DFT results

triclinic Al₅As₃InP₃ (#1); SevenNet-0+D3(BJ) (machine-learned potential); atomic volume 22.2 Å^3/atom
cubic perovskite NbO₃Sr (#221), -1.5% uniaxial strain along [110]; LDA; atomic volume 12.7 Å^3/atom; vs measured: unstrained NbO3Sr (Pnma): volume = 13.07 Å³/atom (diffraction)
hexagonal CGe₂Si (#187), at 6 GPa; rev-vdW-DF2; atomic volume 16.5 Å^3/atom
Pb3ZrSn2O9 (Pmm2); r2SCAN; atomic volume 14.0 Å^3/atom
trigonal hafnium ditelluride (HfTe₂) (#164); LDA; atomic volume 27.5 Å^3/atom
LaAl3C3 (P63/mmc), +2.4% biaxial strain in the (0001) plane; SevenNet-0 (machine-learned potential); atomic volume 13.8 Å^3/atom
cubic boron phosphide; GFN1-xTB (tight binding); atomic volume 12.0 Å^3/atom; vs measured: volume = 11.68 Å³/atom (diffraction)
Ti8N5 (P-4m2), +0.75% biaxial strain in the (100) plane; GFN1-xTB (tight binding); atomic volume 11.3 Å^3/atom
Ba2TiNbS6 (P-3m1); PBEsol; atomic volume 22.4 Å^3/atom
rhombohedral CGe₄Si₅ (#160), +1% uniaxial strain along [0001]; r2SCAN; atomic volume 19.2 Å^3/atom
rhombohedral Ge₄S₃Se (#166), at 1.5 GPa; PBEsol; atomic volume 19.9 Å^3/atom
HfSi2O6 (C222); r2SCAN; atomic volume 16.8 Å^3/atom
hexagonal Co₆Ge₆Zr (#191), +1.5% biaxial strain in the (0001) plane; PBE; atomic volume 13.6 Å^3/atom; vs measured: unstrained Co6Ge6Zr (P6/mmm): volume = 13.32 Å³/atom (diffraction)
rhombohedral AlCuSSe (#160), -2.25% biaxial strain in the (11-20) plane; PBE; atomic volume 20.3 Å^3/atom
In3GaTe2Se2 (P3m1), +1.6% biaxial strain in the (0001) plane; PBE+D3(BJ); atomic volume 31.3 Å^3/atom
Pt3Cd (Pm-3m); PBEsol; atomic volume 15.7 Å^3/atom